Simulation summary

Within r2SCAN, LaScAl$_{2}$O$_{6}$ [P4/mmm, no. 123] is found to have an atomic volume of 10.1 Å³ per atom.
Within PET-OMat-S (machine-learned potential), MnNi12Ag3 [P4/mmm] is found to have an atomic volume of 12.1 Å³ per atom.
CoNiSi$_{2}$ [P2$_{1}$, no. 4] ((010) in-plane biaxial strain of +3.6%) was studied in PET-OMat-S (machine-learned potential), where its atomic volume equals 11.5 Å³ per atom.
Within SOGGA, RhPdO$_{2}$ [R$\bar{3}$m, no. 166] is found to have an atomic volume of 11.7 Å³ per atom.
Within PET-OMat-S (machine-learned potential), Li$_{3}$AgLu$_{4}$Te$_{8}$ [P$\bar{3}$m1, no. 164] is found to have an atomic volume of 27.9 Å³ per atom.
As measured, Cu2CoO3 (Pmmn) has a volume of 9.98 Å³/atom (diffraction). Cu$_{2}$CoO$_{3}$ [Pmmn, no. 59] was studied in PBEsol (remark: doubtful), where its atomic volume equals 10.1 Å³ per atom.
Within r2SCAN, MgPb3Se2Te2 [R3m] (-3% biaxial strain in the (10-10) plane) is found to have an atomic volume of 29.6 Å³ per atom.
As measured, C3H7NO2 (P-1) has a volume of 9.91 Å³/atom (diffraction). Within LDA, C3H7NO2 [P-1] is found to have an atomic volume of 8.0 Å³ per atom.
PbCuSbTe3 [P21/m] was studied in SG4, where its atomic volume equals 28.5 Å³ per atom.
Within PBEsol, Sc4RhCo2Hg [R-3m] (-2.4% biaxial strain in the (0001) plane) is found to have an atomic volume of 16.3 Å³ per atom.
In experiments on TiSi2 (Fddd), the volume is 14.14 Å³/atom (diffraction). C49 TiSi2 [Cmcm] was studied in HSE06, where its atomic volume equals 14.0 Å³ per atom.
CdSiF6 [R-3] was studied in r2SCAN, where its atomic volume equals 12.2 Å³ per atom.
Bi2O2Te [I4/mmm] was studied in PET-OMAD-S (machine-learned potential), where its atomic volume equals 19.8 Å³ per atom.
Within PET-OMat-S+D3(BJ) (machine-learned potential), Xe (xenon) [Fm$\bar{3}$m, no. 225] is found to have an atomic volume of 62.8 Å³ per atom.
Within r2SCAN, Cu$_{8}$Pb [I4/mmm, no. 139] is found to have an atomic volume of 13.1 Å³ per atom.
Within SevenNet-l3i5 (machine-learned potential), Sc3RhNi2Ge3 [Amm2] is found to have an atomic volume of 15.8 Å³ per atom.